First-principles data

compound	space group	case	method	remark	result	lab value
Y2ZrAs3	I4/mmm	-	r2SCAN	-	density of states within about 0.2 eV of the Fermi energy 0.277 states/eV per atom	-
AlH6LiRb2	#225	(110) surface, 8.4 Å film	HSE06	-	surface energy per unit area 0.35 J/m²	-
ordered Mg0.4Hg0.2Zn0.4Se	#119	(100) surface, 6.2 Å film	PBEsol+D3	-	calculated electronic band gap 1.70 eV	-
CaSr2	#139	(110) surface, 11.6 Å film	r2SCAN	-	average nearest-neighbor distance ⟨dNN⟩ 3.999 Å; film thickness (nucleus to nucleus) 8.974 Å; separation of the closest pair of atoms 3.926 Å	-
BiBO3 (bismuth orthoborate)	#14	P-for-O substitution (P_O) (site 1 of 3), 1 in 24	HSE06	-	lattice parameter a 6.908 Å; length of lattice vector b 5.116 Å; unit-cell edge length c 8.389 Å; ⟨dNN⟩ at the dopant site 1.919 Å; change in average atomic volume 4.978 %	-
Cd2Te3Zn	#1	As-for-Te substitution (As_Te) (site 6 of 6), 1 in 12	N12	doubtful: it includes the strain energy of another functional's geometry	substitution energy E_sub 1.41 eV	-
Fe3Co8NiPd	Cm	-	PBEsol	-	mean interatomic distance between nickel and its 12 nearest neighbouring atoms 2.475 Å; mean interatomic distance between palladium and its 12 nearest neighbouring atoms 2.547 Å	-
BaCoO8V2	#147	(10-10) surface, 4.5 Å film	HSE06	-	calculated electronic band gap 2.16 eV	-
Co2IrW	#63	(001) surface, 8.3 Å film	PBEsol	-	density of states within about 0.2 eV of the Fermi energy 0.927 states/eV per atom; spin polarization near EF -20.45 %; largest local spin magnetic moment μ_spin 0.647 μB	-
Sc5Ti3N8	R-3m	-	PBEsol	-	formation energy per atom -2.03 eV atom⁻¹	-
CdO6Sr2Te	#12	(010) surface, 8.6 Å film	HSE06	-	IP 7.05 eV	-
Ag12SbSn3	#42	-	r2SCAN	-	formation energy per atom 0.02 eV atom⁻¹	-
Mg3S2Se	#9	-	HSE06	-	V/N 23.9 Å^3/atom	-
AlCoIrPt	#99	(110) surface, 5.9 Å film	r2SCAN	-	average nearest-neighbor distance ⟨dNN⟩ 2.529 Å; film thickness (nucleus to nucleus) 4.368 Å; separation of the closest pair of atoms 2.477 Å	-
Ca6GeO8	#225	neutral Ge-on-Ca antisite defect (Ge_Ca), 30-atom cell, from the pure elements	PBEsol	-	energy of formation 4.41 eV	-
NbS8W3	#6	-	rVV10	-	wavenumber of the lowest-lying optical phonon at the Brillouin zone centre (negative if imaginary) 76.87 cm^-1	-
AgF4Sc	#14	-	PET-MAD-S 1.6 (machine-learned potential)	-	V/N 14.4 Å^3/atom	-
Ba2CoLa2O12Te2	#148	-	r2SCAN+rVV10	-	largest local spin magnetic moment μ_spin 2.635 μB	ordered moment 0.63 μB (for Co, 1.6 K, powder neutron diffraction)
S10Sn2Ti2Zr	#156	-	r2SCAN+D3(BJ)	-	lattice parameter a 3.571 Å; unit-cell edge length c 29.13 Å	-
Br2GeI2Rb2	#139	-	PBEsol	-	Debye temperature ΘD from the average sound velocity 128.9 K	-
K2HfTaO6	Fm-3m	Rb substituting for K, 1 in 8	optB88-vdW	-	density of states within about 0.4 eV of the Fermi energy 0.479 states/eV per atom	-
Al6La2Zn3	#189	(10-10) surface, 20.1 Å film	r2SCAN	-	average nearest-neighbor distance ⟨dNN⟩ 2.672 Å; film thickness (nucleus to nucleus) 18.67 Å; separation of the closest pair of atoms 2.520 Å	-
ceria (cerium dioxide)	#225	(111) surface, 6.2 Å film	r2SCAN	-	calculated minimum vertical band gap 2.166 eV	bulk CeO2 (fluorite, Fm-3m): smallest direct gap 3.37 eV (powder, diffuse reflectance)
HfTiTe4	P2/m	sheet, 2 layers	r2SCAN+D3(BJ)	-	cleavage energy Ecl 0.40 J/m²	-